Calculated properties

## tetragonal Au1 Ga2 Ta1 (P4/mmm)
PET-OMat-S (machine-learned potential) results
average volume per atom: 17 Å³ per atom

## orthorhombic Ga6 Mn1 Rh5 (Immm)
r2SCAN meta-GGA results
average volume per atom: 13 Å³ per atom

## rhombohedral Hf1 La2 O6 Sr1 (R-3)
HSE06 hybrid DFT results
theoretical lowest direct bandgap: 5.864 eV
Voigt–Reuss–Hill shear modulus: 55.42 GPa
VRH Young's modulus: 140.3 GPa
elastic constant C11: 218.6 GPa
elastic constant C12: 95.59 GPa
elastic constant C13: 38.08 GPa

## triclinic Ni1 Pd1 Sn6 (P-1)
PET-OMat-S (machine-learned potential) results
remark: without LO-TO splitting
ω_max(Γ): 222 1/cm

## hexagonal AlSe (aluminum monoselenide) (P6_3mc), at the lattice parameters of GaSe
rVV10 results
compression modulus: 34 GPa

## trigonal Hf2 S5 Se1 Sn1 (P3m1)
rev-vdW-DF2 results
average electron effective mass: 0.50 m_e

## monoclinic Cd1 Li4 N2 (C2/m), +1.2% isotropic strain within the (0001) plane
GGA-PBEsol results
theoretical band gap E_g: 0.6 eV

## Pt7Ni (Fm-3m), -2% uniaxial strain along [111]
MACE-MPA-0 (machine-learned potential) results
average volume per atom: 15 Å³ per atom

## cubic La1 Pd2 Sb1 (Fm-3m)
mBEEF results
enthalpy of formation: -0.9 eV/atom

## triclinic C10H4Cl2N2S (P-1), 1.5 GPa
PET-MAD-S 1.6+D3(BJ) (machine-learned potential) results
average volume per atom: 11 Å³ per atom
experiment: C10H4Cl2N2S (P-1) at ambient pressure: volume = 13.25 Å³/atom (299 K, diffraction)

## monoclinic Cd1 Cu2 Pt4 Sc8 Zn1 (P2/m), -1.6% isotropic strain within the (001) plane
GGA-PBEsol results
density of electronic states g(E) within roughly 0.4 eV on either side of the Fermi level: 0.658 states/eV per atom
strain energy per atom: 5.295 meV/atom
average in-plane normal stress (+ tensile, − compressive): -3.121 GPa

## orthorhombic Al3 Co4 Ge1 (Pmmm), uniaxial [001] strain of -1%
DFT-LDA results
density of electronic states g(E) within roughly 0.2 eV on either side of the Fermi level: 0.822 states/eV per atom
largest local spin magnetic moment μ_spin: 0.000 μ_B

## Zr2Se3Te (C2/m), +1% uniaxial strain along [010]
HSE06+D3 results
average volume per atom: 28 Å³ per atom

## tetragonal Zr2Si (dizirconium silicide) (I4/mcm), uniaxial [001] strain of +0.75%
LAK results
density of electronic states g(E) within roughly 0.2 eV on either side of the Fermi level: 0.451 states/eV per atom

## Fe5Pt4Ni4 (I4/m), at 2 GPa
MACE-MPA-0 (machine-learned potential) results
average volume per atom: 13 Å³ per atom

## monoclinic Al1 Au3 Ni1 Pd3 (C2)
r2SCAN meta-GGA results
remark: doubtful
density of electronic states g(E) within roughly 0.4 eV on either side of the Fermi level: 0.480 states/eV per atom

## rhombohedral Ge4 O7 S1 (R3)
CAM-B3LYP results
theoretical band gap E_g: 4.3 eV

## LaY4 (Cmmm)
r2SCAN+D3(BJ)-ATM results
density of electronic states g(E) within roughly 0.2 eV on either side of the Fermi level: 1.533 states/eV per atom
relative energy vs. the R-3m polymorph: -9.46 meV/atom

## tetragonal Bi2 Cr2 Ra1 (I4/mmm), +1% isotropic strain within the (110) plane
GGA-PBEsol results
density of electronic states g(E) within roughly 0.2 eV on either side of the Fermi level: 0.625 states/eV per atom
largest local spin magnetic moment μ_spin: 3.471 μ_B
strain energy per atom: 0.998 meV/atom
average in-plane normal stress (+ tensile, − compressive): 0.611 GPa

## HfO2 (hafnium oxide), two-dimensional (2D) nanosheet
GGA-PBEsol results
electron affinity (EA): 3.0 eV

## Nb2W2S7Te (P3m1)
GFN1-xTB (tight binding) results
remark: without LO-TO splitting
ω_max(Γ): 453 1/cm

## hexagonal AgCN (silver cyanide) (P6mm)
RPA@r2SCAN results
enthalpy of formation: 0.5 eV/atom
experiment: AgCN (trigonal, R3m): formation enthalpy = 146 kJ/mol, or 0.504 eV/atom (298 K)

## monoclinic C10H8N2 (P2_1/c), uniaxial [001] strain of +2%
rSCAN results
remark: doubtful
harmonic average of the effective mass of holes over crystal directions: 4.133 m_e

## zinc-blende CdSe (F-43m), +0.8% biaxial strain in the (110) plane
GW (G0W0@HSE06) results
theoretical lowest direct bandgap: 1.771 eV
experiment: unstrained CdSe (sphalerite, F-43m): band gap = 1.7 eV (300 K, direct)

## monoclinic Ag7 Au1 Ca2 P4 (Pm), -1.2% isotropic strain within the (001) plane
r2SCAN meta-GGA results
unit-cell parameter a: 7.788 Å
length of lattice vector b: 4.110 Å
c-axis length: 8.072 Å
density: 7.430 g/cm^3
average nearest-neighbor distance: 2.606 Å
minimum first-shell coordination distance d_min of P: 2.452 Å

## orthorhombic Cs4 Pd2 Se1 Te3 (Cmc2_1), Cm chemical order, 50% hetero-pairs
r2SCAN+rVV10 results
average electron effective mass: 0.70 m_e

## tetragonal Au1 H6 Li1 Rb2 (I4/mmm)
HSE12 results
theoretical band gap E_g: 3.9 eV

## monoclinic S2 Se2 Sn1 Ti1 (C2/m), +0.8% isotropic strain within the (100) plane
HSE06 hybrid DFT results
density of electronic states g(E) within roughly 0.2 eV on either side of the Fermi level: 0.113 states/eV per atom

## Sc3As2S (P63/mmc)
WC results
density of electronic states g(E) within roughly 0.4 eV on either side of the Fermi level: 0.344 states/eV per atom

## YRh2Zn3 (P6/mmm)
GGA-PBEsol results
compression modulus: 135 GPa

## tetragonal GeF2 (germanium difluoride) (P4/nmm)
HSE06 hybrid DFT results
theoretical band gap E_g: 4.9 eV

## HfZrCdC (Amm2), +1.12% shear strain between [100] and [010]
vdW-DF-cx results
density of electronic states g(E) within roughly 0.2 eV on either side of the Fermi level: 0.371 states/eV per atom